First-principles data

1. SnGeO4 (P-421m): DFT-PBE V/N 11.2 Å³/atom
2. alpha-Li₃N, uniaxial [0001] strain of -1%: GW (G0W0 from PBEsol) calculated energy gap 1.92 eV [experiment: unstrained Li3N (hexagonal alpha-Li3N, P6/mmm): band gap 2.18 eV (single crystal, optical measurement)]
3. grattarolaite (Fe3PO7) (R3m): DFT-PBEsol (remark: not the ground state) maximum spin magnetic moment on a single atom 4.098 μ_B [experiment: ordered moment 4.14 μB (rhombohedral, for Fe, neutron powder diffraction)]
4. ordered Ge₀.₇₅Si₀.₂₅O₂ (#3), (001) in-plane biaxial strain of +1%, no out-of-plane cell relaxation: DFT-r2SCAN conduction-band effective mass 0.28 m_e
5. stannite-type Cu₂ZnSnS₄, uniaxial [001] strain of +1.5%: DFT-PBE average transverse strain -0.556 %
6. SnPt₂Te₆, sheet: DFT (LDA) calculated energy gap 0.36 eV
7. In₃Sn₂ (#69): DFT-PBEsol V/N 26.0 Å³/atom
8. ordered SnS₀.₅Se₀.₅ (#166): DFT (LDA) (remark: doubtful: it includes the strain energy of another functional's geometry) formation energy per atom -0.47 eV per atom
9. NbMo₃ (#65), uniaxial [010] strain of -1%: DFT-PBEsol density of electronic states g(E) within roughly 0.2 eV on either side of the Fermi level 0.511 states/eV per atom, avg. Fermi velocity vF 7.159 10⁵ m/s, E(ε) − E(0) 1.451 meV/atom, σ_uniaxial (tensile > 0) -2.917 GPa
10. IrRhAl (#156): RPBE calculated energy gap 0.00 eV
11. rhombohedral perovskite KNbO₃: DFT-PBEsol (remark: without LO-TO splitting) highest-frequency Γ mode without LO–TO splitting 568 1/cm [experiment: highest zone-centre phonon 600 cm⁻¹ (A1(TO) frequency)]
12. Zr3TiN2 (Pm): PET-MAD-S 1.6 (machine-learned potential) formation energy per atom -1.41 eV per atom
13. Sn₂SiTe₄Se₂, sheet: DFT-PBEsol density of electronic states g(E) within roughly 0.2 eV on either side of the Fermi level 0.336 states/eV per atom
14. B2 VRu: DFT-r2SCAN density of electronic states g(E) within roughly 0.2 eV on either side of the Fermi level 1.487 states/eV per atom, avg. Fermi velocity vF 3.236 10⁵ m/s
15. ordered Ga₀.₅Al₀.₅N (#156), P3m1 atomic arrangement with 17% mixed pairs: PET-MAD-S 1.6 (machine-learned potential) V/N 10.9 Å³/atom
16. LaIBr (P-3m1), P-3m1 order with 25% unlike pairs: optB88-vdW (remark: doubtful: it includes the strain energy of another functional's geometry) relative energy vs. P-6m2 ordering -1.267 meV/atom